DFT (r2SCAN) run on GdOH [R-3m], +3% (0001) biaxial strain finished: net magnetic moment μ = 2.33 μB/atom
BEEF-vdW run on UPSe [P4/nmm] finished: net magnetic moment μ = 0.80 μB/atom [measured: UPSe (I4/mmm): saturation moment per atom 0.3433 μB (5 K, spontaneous moment from easy-axis magnetisation)]
DFT (r2SCAN) run on CuCoAlIr [P3m1] finished: net magnetic moment μ = 0.45 μB/atom
DFT (r2SCAN) run on Pt7Co [I4/mmm], on the lattice of Rh7Co finished: net magnetic moment μ = 0.00 μB/atom
OFR2 run on Al6NiIr3Co2 [Pm] finished: net magnetic moment μ = 0.11 μB/atom
DFT (PBEsol) run on Tl4Fe3Mn2 [P-3m1], pressure: 12 GPa finished: net magnetic moment μ = 1.40 μB/atom
rSCAN run on MnPd [P4/mmm], -0.75% uniaxial strain along [001] finished: net magnetic moment μ = 0.00 μB/atom
r²SCAN+rVV10 run on MnYC [P42/mmc] (remark: not the ground state) finished: net magnetic moment μ = 0.96 μB/atom
hybrid DFT (HSE06) run on VZrTiS6 [P3m1] finished: net magnetic moment μ = 0.11 μB/atom
HSEsol run on Al2CoIr [P4/mmm] finished: net magnetic moment μ = 0.10 μB/atom
hybrid DFT (HSE06) run on Zn2VSe4 [I-4], +1.2% biaxial strain in the (001) plane finished: net magnetic moment μ = 0.14 μB/atom
DFT (r2SCAN) run on ZrTiV2Pd12 [I4/mmm] finished: net magnetic moment μ = 0.19 μB/atom
DFT (LDA) run on WCoBa2O6 [Fm-3m] finished: net magnetic moment μ = 0.30 μB/atom [measured: saturation moment per atom 0.21 μB (in a saturating field, 1.6 K, pulsed-field magnetization)]
DFT (PBEsol) run on PdNi2Pt4Fe [Pm], in the FeCo4Ni2Pd lattice finished: net magnetic moment μ = 0.55 μB/atom
rev-vdW-DF2 run on CuP2MoSe6 [C2] finished: net magnetic moment μ = 0.29 μB/atom
DFT (PBEsol) run on MnCoNi2B4 [Pm] (remark: doubtful: the run may have ended in a false, metastable or unconverged electronic or spin state) finished: net magnetic moment μ = 0.04 μB/atom